Simulation summary

- Ni$_5$Pt$_6$Co (space group Immm): r2SCAN lattice parameter a 3.829 Å, b-axis length 7.191 Å, c-axis lattice parameter 11.50 Å, density ρ 15.97 g/cm^3, avg. NN distance r$_{NN}$ 2.618 Å
- SnGeSTe (space group Pm): r2SCAN+rVV10 lattice parameter a 4.694 Å, b-axis length 4.024 Å, c-axis lattice parameter 11.24 Å, density ρ 5.492 g/cm^3, avg. NN distance r$_{NN}$ 2.632 Å, cell angle beta (conventional cell) 90.87 deg
- AlIr$_3$ (space group I4/mcm): r2SCAN lattice parameter a 5.245 Å, c-axis lattice parameter 8.190 Å, density ρ 17.79 g/cm^3, avg. NN distance r$_{NN}$ 2.536 Å, shortest Ir–neighbor distance in the first coordination shell 2.507 Å, first-shell Ir bond distance (max.) 3.052 Å
- Sc$_3$O (space group R$\bar{3}$c): r2SCAN lattice parameter a 5.653 Å, c-axis lattice parameter 15.52 Å, density ρ 3.501 g/cm^3, avg. NN distance r$_{NN}$ 2.249 Å
- YCaB$_2$S$_6$ (space group R$\bar{3}$), at a pressure of 0.5 GPa: r2SCAN lattice parameter a 6.150 Å, c-axis lattice parameter 20.68 Å, density ρ 2.522 g/cm^3, avg. NN distance r$_{NN}$ 2.001 Å, shortest Ca–neighbor distance in the first coordination shell 2.826 Å, first-shell Ca bond distance (max.) 2.826 Å
- Pd$_4$CaO$_8$ (space group R$\bar{3}$m), (0001) plane strained biaxially by +3%: r2SCAN lattice parameter a 6.375 Å, c-axis lattice parameter 16.00 Å, density ρ 5.254 g/cm^3, avg. NN distance r$_{NN}$ 2.085 Å, shortest O–neighbor distance in the first coordination shell 2.041 Å, first-shell O bond distance (max.) 2.185 Å
- C$_4$H$_{12}$F$_4$O$_2$Se$_2$Sn$_2$ (space group P$\bar{1}$): r2SCAN+D3(BJ) lattice parameter a 5.689 Å, b-axis length 7.560 Å, c-axis lattice parameter 7.849 Å, density ρ 3.058 g/cm^3, avg. NN distance r$_{NN}$ 1.408 Å, shortest F–neighbor distance in the first coordination shell 2.038 Å
- W$_3$S$_2$Se$_2$Te$_2$ (space group P3m1), (0001) plane strained biaxially by -3%: r2SCAN+D3(BJ) lattice parameter a 3.222 Å, c-axis lattice parameter 20.69 Å, density ρ 9.182 g/cm^3, avg. NN distance r$_{NN}$ 2.539 Å, shortest W–neighbor distance in the first coordination shell 2.417 Å, first-shell W bond distance (max.) 2.683 Å
- Nb$_2$FeS$_6$ (space group Cm): HSE06+D3 lattice parameter a 5.530 Å, b-axis length 9.579 Å, c-axis lattice parameter 6.418 Å, density ρ 4.423 g/cm^3, avg. NN distance r$_{NN}$ 2.326 Å, cell angle beta (conventional cell) 106.5 deg
- PdS (space group P6$_3$/mmc), (0001) plane strained biaxially by +2%: PBEsol lattice parameter a 3.658 Å, c-axis lattice parameter 5.535 Å, density ρ 7.169 g/cm^3, avg. NN distance r$_{NN}$ 2.525 Å, shortest Pd–neighbor distance in the first coordination shell 2.525 Å, first-shell Pd bond distance (max.) 2.767 Å [experiment: unstrained PdS (tetragonal, P42/m): density 6.6 g/cm³ (298.15 K)]
- SrBi2O4 (space group C2/m): r2SCAN+D3(BJ) lattice parameter a 19.25 Å, b-axis length 4.338 Å, c-axis lattice parameter 6.006 Å, density ρ 7.560 g/cm^3, avg. NN distance r$_{NN}$ 2.132 Å, cell angle beta (conventional cell) 93.55 deg [experiment: a = 19.301, b = 4.356, c = 6.105 Å (X-ray powder diffraction, on the paper's own axes), density 7.392 g/cm³ (from XRD lattice parameters)]
- AlNaTe$_2$ (space group P$\bar{3}$m1): PBEsol lattice parameter a 4.051 Å, c-axis lattice parameter 7.457 Å, density ρ 4.782 g/cm^3, avg. NN distance r$_{NN}$ 2.901 Å
- C14 Cr$_2$Ti: r2SCAN lattice parameter a 4.855 Å, c-axis lattice parameter 7.785 Å, density ρ 6.347 g/cm^3, avg. NN distance r$_{NN}$ 2.519 Å, shortest Ti–neighbor distance in the first coordination shell 2.780 Å, first-shell Ti bond distance (max.) 2.957 Å [experiment: a = 4.9, c = 7.927 Å (hexagonal, high-temperature form)]
- MnNa$_2$TeO$_6$ (space group R3), spin-unpolarized: r2SCAN lattice parameter a 5.114 Å, c-axis lattice parameter 15.72 Å, density ρ 4.540 g/cm^3, avg. NN distance r$_{NN}$ 1.976 Å
- C$_4$H$_6$N$_4$O$_4$ (space group R$\bar{3}$), at a pressure of 2 GPa: r2SCAN+D3(BJ) lattice parameter a 22.78 Å, density ρ 1.939 g/cm^3, avg. NN distance r$_{NN}$ 1.122 Å, shortest O–neighbor distance in the first coordination shell 1.030 Å, first-shell O bond distance (max.) 1.259 Å, volume change -7.487 % [experiment: C4H6N4O4 (R-3) at ambient pressure: a = 23.093, c = 6.603 Å (293 K, diffraction)]
- Al$_2$CuNi (space group Imm2), (001) plane strained biaxially by +1%: r2SCAN lattice parameter a 2.773 Å, b-axis length 7.881 Å, c-axis lattice parameter 4.691 Å, density ρ 5.708 g/cm^3, avg. NN distance r$_{NN}$ 2.497 Å, shortest Al–neighbor distance in the first coordination shell 2.492 Å
- δ-GaSe: r2SCAN+D3(BJ) lattice parameter a 3.754 Å, c-axis lattice parameter 32.08 Å, density ρ 5.044 g/cm^3, avg. NN distance r$_{NN}$ 2.444 Å, shortest Se–neighbor distance in the first coordination shell 2.456 Å, first-shell Se bond distance (max.) 2.457 Å [experiment: a = 3.755, c = 31.99 Å (4-layer polytype, crystal structure determination); GaSe (phase not stated): density 5.03 g/cm³ (298 K)]
- VMn2Si (space group P4/mmm): PBEsol lattice parameter a 3.917 Å, c-axis lattice parameter 2.870 Å, density ρ 7.124 g/cm^3, avg. NN distance r$_{NN}$ 2.428 Å
- C12H16Cl4N2O6Pt (space group P-1): r2SCAN+D3(BJ) lattice parameter a 6.897 Å, b-axis length 8.447 Å, c-axis lattice parameter 8.768 Å, density ρ 2.303 g/cm^3, avg. NN distance r$_{NN}$ 1.231 Å, shortest C–neighbor distance in the first coordination shell 1.080 Å [experiment: a = 6.955, b = 8.519, c = 8.979 Å (173 K, X-ray diffraction, on the paper's own axes)]
- C$_7$H$_8$S (space group P2$_1$), (010) plane strained biaxially by +1.2%: r2SCAN+D3(BJ) lattice parameter a 5.551 Å, b-axis length 4.757 Å, c-axis lattice parameter 12.60 Å, density ρ 1.248 g/cm^3, avg. NN distance r$_{NN}$ 1.137 Å, shortest H–neighbor distance in the first coordination shell 1.082 Å
- Ni$_6$Nb$_7$ (space group R$\bar{3}$m), at a pressure of 20 GPa: r2SCAN lattice parameter a 4.771 Å, c-axis lattice parameter 26.08 Å, density ρ 9.712 g/cm^3, avg. NN distance r$_{NN}$ 2.486 Å, shortest Ni–neighbor distance in the first coordination shell 2.342 Å, first-shell Ni bond distance (max.) 2.916 Å
- Pt$_3$SnS$_3$Se$_5$ (space group Pm): r2SCAN+D3(BJ) lattice parameter a 6.365 Å, b-axis length 3.681 Å, c-axis lattice parameter 11.09 Å, density ρ 7.636 g/cm^3, avg. NN distance r$_{NN}$ 2.461 Å, cell angle beta (conventional cell) 90.07 deg
- Be$_3$MgGe$_4$P$_8$ (space group C2), (001) plane strained biaxially by -1.5%: HSE06 lattice parameter a 7.361 Å, b-axis length 10.41 Å, c-axis lattice parameter 7.545 Å, density ρ 3.385 g/cm^3, avg. NN distance r$_{NN}$ 2.210 Å, shortest P–neighbor distance in the first coordination shell 2.126 Å
- MnIr (space group P4/mmm): PBEsol lattice parameter a 2.659 Å, c-axis lattice parameter 3.576 Å, density ρ 16.23 g/cm^3, avg. NN distance r$_{NN}$ 2.594 Å [experiment: a = 2.726, c = 3.643 Å (diffraction)]